Calculated properties

crystal & space group & system & method & remark & result & expt. \\
\hline
NaSbTe2 & No. 15 & - & WC & - & theoretical band gap 0.0 eV & NaSbTe2 (alloy, Fm-3m): band gap = 0.47 eV \\
B7N3P3As & Imm2 & at 4 GPa & DFT-HSE06 & - & theoretical band gap 1.1 eV & - \\
NbAs2 & C2/m & +2.4% biaxial strain in the (001) plane, other dimensions held & PET-OMat-S (machine-learned potential) & - & energy relative to the unstrained cell 17.27 meV/atom; mean in-plane stress, positive in tension 5.724 GPa & - \\
ordered Mg0.5Zn0.5O & No. 12 & pressure: 4 GPa & PBEsol+D3 & - & theoretical smallest direct gap 2.448 eV & Mg0.5Zn0.5O (alloy, P63mc): band gap = 4.5 eV (film) \\
intermetallic Pt5Ni2 & No. 139 & uniaxial strain ∥ [110]: +1.5%, transverse dimensions constant & HISS & - & theoretical band gap 0.0 eV & - \\
Sr2BiI & Imma & - & SevenNet-0 (machine-learned potential) & - & bulk modulus 32 GPa & - \\
intermetallic Ba6Zn2CdIn3 & No. 71 & - & r2SCAN+SOC & doubtful: it includes the strain energy of another functional's geometry & formation energy -0.4 eV/atom & - \\
lead silver aluminum selenide (PbAg2AlSe4) & No. 23 & - & DFT-HSE06 & doubtful: it includes the strain energy of another functional's geometry & formation energy -0.5 eV/atom & - \\